Computed values

| Crystal | Symmetry | Case | Theory | Result | experiment |
|---|---|---|---|---|---|
| Cd4As2Br3 | #205 | - | B3LYP | a-axis length 13.121 Å | a = 12.625 Å (150 K, diffraction) |
| AlTa4C3 MAX phase | - | - | HSEsol | formation energy per atom -0.74 eV atom⁻¹ | - |
| strontianite (strontium carbonate) | - | - | AM05 | elastic constant C33 100 GPa; elastic constant C44 35.0 GPa; elastic constant C66 24.0 GPa | - |
| NbAlCa2O6 | #14 | - | RPBE | a-axis length 5.448 Å; b lattice parameter 5.520 Å; c-axis length 9.456 Å; angle β between lattice vectors a and c 125.08 degrees | a = 5.377, b = 5.416 Å (295 K, neutron powder diffraction, on the paper's own axes) |
| B2 LuIr | Pm-3m | - | optB86b-vdW | spin moment at the Ir site 0.00 μ_B | - |
| Ag2GeS3 | #36 | on the r2SCAN structure | DFT-HSE06 | computed energy band gap 1.65 eV | band gap 2.04 eV (powder, UV-vis diffuse reflectance) |
| In5RhCe | #123 | - | DFT (LDA) | elastic constant C33 148 GPa; elastic constant C44 51.6 GPa; elastic constant C66 43.0 GPa | C33 141.4 GPa (tetragonal HoCoGa5 type, single crystal, 300 K, resonant ultrasound spectroscopy), C44 43.4 GPa (tetragonal HoCoGa5 type, single crystal, 300 K, resonant ultrasound spectroscopy), C66 41.8 GPa (tetragonal HoCoGa5 type, single crystal, 300 K, resonant ultrasound spectroscopy) |
| Th3P4-type La3Se4 | - | - | B3LYP | a-axis length 9.236 Å | a = 9.06 Å (diffraction) |